Calculations on Fe$_4$Co$_5$Ni in P4/mmm, no. 123 ([100] axis strained uniaxially by +1.5%) with r²SCAN yield an average volume per atom of 11.3 Å³/atom. With GFN1-xTB (tight binding), we obtain for face-centered cubic Cu an average volume per atom of 14.0 Å³/atom. Measurements on it find a volume of 11.60 Å³/atom (diffraction). Calculations on Li$_6$CoBi$_2$ in P$\bar{6}$2m, no. 189 with PET-OMat-S (machine-learned potential) yield an average volume per atom of 19.5 Å³/atom. Calculations on Cu$_2$ZrP$_2$ in P$\bar{3}$m1, no. 164 ([0001] axis strained uniaxially by -1.2%) with PBEsol yield an average volume per atom of 14.9 Å³/atom. With SevenNet-0 (machine-learned potential), we obtain for ordered Ge$_{1.5}$Si$_{1.5}$N$_4$ in C2, no. 5 an average volume per atom of 10.6 Å³/atom. Calculations on C54 TiSi$_2$ in Fddd, no. 70 with PET-OMAD-S (machine-learned potential) yield an average volume per atom of 13.8 Å³/atom. When TiSi2 (Fddd) is measured, the volume is 14.14 Å³/atom (diffraction). Calculations on ordered In$_{0.5}$Al$_{0.5}$P in Pmn2$_1$, no. 31 with RPBE+D3 yield an average volume per atom of 23.2 Å³/atom. Calculations on ordered Hf$_{0.4}$Ti$_{0.6}$C in R$\bar{3}$m, no. 166 with r²SCAN yield an average volume per atom of 11.1 Å³/atom. Calculations on ordered TiS$_{0.5}$Se$_{1.5}$ in P3m1, no. 156 with rev-vdW-DF2 yield an average volume per atom of 21.5 Å³/atom. With PET-MAD-S 1.6 (machine-learned potential), we obtain for NaLiP$_2$F$_{12}$ in R$\bar{3}$m, no. 166 an average volume per atom of 13.2 Å³/atom. With LDA, we obtain for ordered Hg$_{0.5}$Zn$_{0.5}$Se in P3m1, no. 156 an average volume per atom of 24.8 Å³/atom. Calculations on LiHfZr$_2$ in Pmm2, no. 25 ([001] axis strained uniaxially by -0.75%) with PBEsol yield an average volume per atom of 20.9 Å³/atom. Calculations on ordered MgS$_{0.8}$Se$_{0.2}$ in I$\bar{4}$m2, no. 119 with PET-OMAD-S (machine-learned potential) yield an average volume per atom of 23.2 Å³/atom. With SevenNet-l3i5+D3(BJ) (machine-learned potential), we obtain for W$_2$Mo$_2$S$_7$Se in P3m1, no. 156 (under biaxial strain of +2% in the (0001) plane) an average volume per atom of 18.2 Å³/atom. With PBE, we obtain for In$_3$GaTe$_2$Se$_2$ in F222, no. 22 (under biaxial strain of +1.5% in the (100) plane) an average volume per atom of 30.8 Å³/atom. Calculations on LuTaO$_4$ in P$\bar{4}$m2, no. 115 (P = 10 GPa) with PET-OMAD-S (machine-learned potential) yield an average volume per atom of 10.3 Å³/atom. Experimentally, LuTaO4 (P2/c) at ambient pressure has a volume of 11.92 Å³/atom (diffraction). With PET-MAD-S 1.6 (machine-learned potential), we obtain for In4GaAlN6 in Cm (-3.6% uniaxial strain along [100]) an average volume per atom of 13.6 Å³/atom. Calculations on TiBiRu$_2$O$_6$ in R3, no. 146 with PET-OMat-S (machine-learned potential) yield an average volume per atom of 12.0 Å³/atom. Calculations on wurtzite BeO in P6$_3$mc, no. 186 ([0001] axis strained uniaxially by +1.6%) with PET-OMAD-S+D3(BJ) (machine-learned potential) yield an average volume per atom of 6.8 Å³/atom. Measurements on unstrained BeO (P63mc) find a volume of 6.90 Å³/atom (diffraction). With GFN1-xTB (tight binding), we obtain for ordered GaP$_{0.25}$As$_{0.75}$ in Cm, no. 8 an average volume per atom of 23.6 Å³/atom. Calculations on wurtzite MgTe in P63mc (+1% biaxial strain in the (0001) plane) with revPBE yield an average volume per atom of 36.0 Å³/atom. When unstrained MgTe (P63mc) is measured, the volume is 33.00 Å³/atom (diffraction). With vdW-DF-C09, we obtain for Hf$_3$SnS$_3$Se$_5$ in P3m1, no. 156 an average volume per atom of 23.9 Å³/atom. Calculations on WMoGeSi$_3$ in Amm2, no. 38 with PBEsol yield an average volume per atom of 13.7 Å³/atom. With PBE, we obtain for HfTiN in Cmmm, no. 65 ([001] axis strained uniaxially by +2.4%) an average volume per atom of 14.2 Å³/atom. Calculations on In$_2$Ga$_6$Te$_3$Se$_5$ in P3m1, no. 156 (P = 1 GPa) with r²SCAN+D3(BJ) yield an average volume per atom of 27.0 Å³/atom. Calculations on PtNi$_3$AuZn$_3$ in P$\bar{4}$m2, no. 115 (under biaxial strain of +1.6% in the (100) plane) with PBE yield an average volume per atom of 13.5 Å³/atom. With PET-OMat-S (machine-learned potential), we obtain for WTeO$_6$ in P4mm, no. 99 (remark: doubtful) an average volume per atom of 14.1 Å³/atom. With PET-OMat-S+D3(BJ) (machine-learned potential), we obtain for ScYO$_3$ in P6$_3$/mmc, no. 194 (P = 6 GPa) an average volume per atom of 13.5 Å³/atom. With PBEsol+D3, we obtain for rock-salt RbCl in Fm-3m an average volume per atom of 35.2 Å³/atom. In experiments on it, the volume is 35.63 Å³/atom (diffraction). Calculations on CuBiSe$_2$ in P3m1, no. 156 with PBEsol yield an average volume per atom of 26.0 Å³/atom. With PBE, we obtain for HfSSe in R3m an average volume per atom of 24.8 Å³/atom. Calculations on ZrSe$_3$ in P2$_1$/m, no. 11 ([010] axis strained uniaxially by -1%) with r²SCAN+D3(BJ) yield an average volume per atom of 23.8 Å³/atom. In the lab, unstrained ZrSe3 (P21/m) shows a volume of 23.74 Å³/atom (diffraction).